Calculated properties

We ran r2SCAN on Pm29CdN29S (C2/m) and found that its volume is 16.7 Å³/atom.
We ran r2SCAN+rVV10 on AgBa4NaAs2Te2 (Pmmn, orthorhombic) and found that its volume is 34.2 Å³/atom.
When ZnSe (P-3m1, trigonal) is calculated with r2SCAN, the volume is 34.1 Å³/atom. When ZnSe (F-43m) is measured, the volume is 22.55 Å³/atom (diffraction).
When W2Se3S (R3m, rhombohedral) is calculated with r2SCAN, the volume is 21.2 Å³/atom.
We ran PBE0 on Zr7Sn16TcO47F (Cm) and found that its volume is 12.2 Å³/atom.
When Zn3Mg2CuLi4Rb5TeS9 (Imm2, orthorhombic) is calculated with r2SCAN+rVV10, the volume is 22.4 Å³/atom.
When La23CmCu24Bi32 (I-4, tetragonal) is calculated with r2SCAN+rVV10, the volume is 25.1 Å³/atom.
When In2AgKO4 (P-3m1, trigonal) is calculated with r2SCAN, the volume is 14.6 Å³/atom.
When Sn5Zn3Ge2P6 (I-43m, cubic) is calculated with r2SCAN, the volume is 24.1 Å³/atom.
When HfSrSiO5 (C2/c, monoclinic) is calculated with r2SCAN+rVV10, the volume is 13.2 Å³/atom.
When CsNO3 (R-3c, rhombohedral) is calculated with r2SCAN+rVV10, the volume is 22.4 Å³/atom. When CsNO3 (P31) is measured, the volume is 18.00 Å³/atom (diffraction).
We ran r2SCAN on InSn4Bi (C2/m) and found that its volume is 28.1 Å³/atom.
We ran r2SCAN on Ba3Ni2O6 (I4/mmm) and found that its volume is 14.9 Å³/atom.
When Al16Zn8Li16Se37S2 (P1, triclinic) is calculated with r2SCAN+rVV10, the volume is 22.7 Å³/atom.
When CaLi2O2 (Pnma, orthorhombic) is calculated with r2SCAN, the volume is 9.9 Å³/atom.
We ran r2SCAN on Cs3ErAs2 (Ibam) and found that its volume is 43.1 Å³/atom.
We ran r2SCAN on ZnKCsPH (Cmc2_1, orthorhombic) and found that its volume is 26.4 Å³/atom.
When CsGaSe2 (C2/c) is calculated with HSE06, the volume is 36.0 Å³/atom.
We ran r2SCAN on CaMgO4 (C2, monoclinic) and found that its volume is 10.8 Å³/atom.
We ran r2SCAN on Mg3Zn2O5 (R-3m) and found that its volume is 9.4 Å³/atom.
When Zr5C2Te3 (P-6m2, hexagonal) (no spin) is calculated with r2SCAN, the volume is 19.3 Å³/atom.
We ran r2SCAN on Zn8Mg30Li2O39 (P-4m2, tetragonal) and found that its volume is 9.5 Å³/atom.
We ran r2SCAN+rVV10 on In7Sc6CsTe14 (R-3, rhombohedral) and found that its volume is 30.9 Å³/atom.
When Al6TeO12 (R-3, rhombohedral) is calculated with r2SCAN, the volume is 9.1 Å³/atom.